Calculated properties

Crystal	Space group	Case	Method	Remark	Result	measured
γ-InSe	No. 160	neutral missing Se atom (v_Se) (site 2 of 2), 28-atom cell, Se-rich	SevenNet-l3i5+D3(BJ) (machine-learned potential)	-	formation energy E_f 2.01 eV	-
Ni	-	(1 1 1)-oriented surface, 16.0 Å film	PBE	-	theoretical band gap 0.00 eV	bulk Ni (Fm-3m): band gap = 0 eV (a metal, no gap)
monoclinic Co2GeSi	No. 4	(0 0 1)-oriented surface, 4.5 Å film	PBE	doubtful: it includes the strain energy of another functional's geometry	γ_surf 1.82 J m-2	-
rock-salt SrSe	Fm-3m	(110) surface, 8.8 Å film	LAK	-	conduction band minimum below the vacuum level 2.06 eV	SrSe (Fm-3m): electron affinity = 1.77 eV (temperature dependence of conductivity and thermionic emission)
ZnB2CSi	Pmn21	-	PBEsol	-	crystal density 3.414 g/cc; average nearest-neighbor distance 1.839 Å; a-axis length 2.878 Å; lattice parameter b 10.86 Å; c-axis lattice parameter 3.954 Å; Zn–neighbour distance averaged over the 2 closest atoms 1.988 Å	-
alpha-Al2O3	No. 167	(0001)-oriented surface, 6.5 Å film	r2SCAN+D4	doubtful: it includes the strain energy of another functional's geometry	γ_surf 1.97 J m-2	Al2O3 (R-3c): mean surface energy = 1 J/m² (from equilibrium with liquid nickel, sessile drop)
hexagonal NbTa2C3	No. 189	(10-11)-oriented surface, 5.0 Å film	r²SCAN	doubtful	average DOS within approximately ±0.2 eV of the Fermi level 0.080 states/eV per atom	-
Sc2O3	-	slab cut parallel to the (0001) plane, about 7 Å thick	PBEsol	-	a-axis length 3.067 Å; average nearest-neighbor distance 2.024 Å; thickness d from the bottommost to the topmost atom 4.612 Å	-
monoclinic Ge4SSe2Te	No. 6	As-on-Se substitution (As_Se) (site 1 of 2), 1 in 8	LDA	-	theoretical widest gap in the density of states around EF 0.481 eV; theoretical highest occupied to lowest unoccupied eigenvalue gap 0.000 eV	-
MgCdTe2	P4/mmm	In substituting for Cd, 1 in 8	LDA	-	average DOS within approximately ±0.4 eV of the Fermi level 0.186 states/eV per atom	-
R8 Ge	R-3	-	GFN1-xTB (tight binding)	-	average DOS within approximately ±0.4 eV of the Fermi level 0.146 states/eV per atom	-
rhombohedral ZnCdMg2O4	No. 166	(11-20)-oriented surface, 4.6 Å film	PBEsol	-	work function Φ 4.44 eV	-
BaSrTi2O6	Fm-3m	-	MACE-MPA-0 (machine-learned potential)	-	volume per atom 12.7 Å³ per atom	-
monoclinic SnMg2SiN4	No. 7	neutral native Mg interstitial (Mg_i), 32-atom cell, from the pure elements	PET-OMat-S (machine-learned potential)	-	formation energy E_f 3.22 eV	-
B1 CdSe	-	-	PBEsol+D3(BJ)	-	mean Fermi speed 4.236 10⁵ m/s	-
orthorhombic GeSiO4	No. 31	(1 0 0)-oriented surface, 7.0 Å film	HSE06@PBE	-	theoretical direct gap Eg,dir 2.830 eV	-
monoclinic Cr5W2	No. 12	(1 1 0)-oriented surface, 8.0 Å film	r²SCAN	doubtful	work function Φ 4.46 eV	-
orthorhombic Al2CuIr	No. 67	(1 1 0)-oriented surface, 8.7 Å film	PBE	-	work function Φ 4.71 eV	-
trigonal MgCdS2	No. 156	(11-20)-oriented surface, 4.1 Å film	HSE06@PBE	-	IP 7.17 eV	-
HfPtSe2Te2	Pm	-	PBE+D3(BJ)	-	mean interlayer distance 6.136 Å	-
Mg3CuAg4	C222	-	EAM (force field)	doubtful: it relaxed to a cell whose proportions differ from the given one's by over 8%	B0 79 GPa	-
rhombohedral AgCo	No. 166	(11-20)-oriented surface, 9.5 Å film	MACE-MPA-0 (machine-learned potential)	-	γ_surf 0.91 J m-2	-
3R-TaS2	No. 160	-	PBE+D3(BJ)	-	a-axis length 3.300 Å; c-axis lattice parameter 17.84 Å; crystal density 7.253 g/cc; average nearest-neighbor distance 2.468 Å; mean interlayer distance 5.948 Å	a = 3.32, c = 17.9 Å (3R); TaS2 (trigonal): density = 7.16 g/cm³ (powder, x-ray diffraction)
hexagonal TaSe2	No. 194	-	r²SCAN	-	average DOS within approximately ±0.2 eV of the Fermi level 0.774 states/eV per atom	-
orthorhombic Si2CO6	No. 21	-	r²SCAN	-	me* 0.54 m0	-
Nb3V2CN4	Amm2	B substituting for N (site 2 of 4), 25% B	r2SCAN+rVV10	-	average DOS within approximately ±0.4 eV of the Fermi level 0.513 states/eV per atom	-
Pb5Se4Te	C2/m	(100) surface, 18.9 Å film	PBE	doubtful: it includes the strain energy of another functional's geometry	γ_surf 0.35 J m-2	-
InTe	P63/mmc	-	r2SCAN+rVV10	-	formation energy per atom -0.44 eV/atom	InTe (I4/mcm): formation enthalpy = -17.2 kcal/mol (298 K)
trigonal TiMnSb2	No. 164	(11-20)-oriented surface, 8.0 Å film	LDA	-	net spin moment 0.96 μ_B/atom	-
monoclinic CrCl3	-	-	rev-vdW-DF2	-	me* 1.93 m0	-
ThCr2Si2-type LaCo2P2	I4/mmm	(101) surface, 10.6 Å film	PBE	-	work function Φ 4.18 eV	-
orthorhombic SnSiO4	No. 31	(1 0 0)-oriented surface, 8.9 Å film	r²SCAN	doubtful: it includes the strain energy of another functional's geometry	γ_surf 1.47 J m-2	-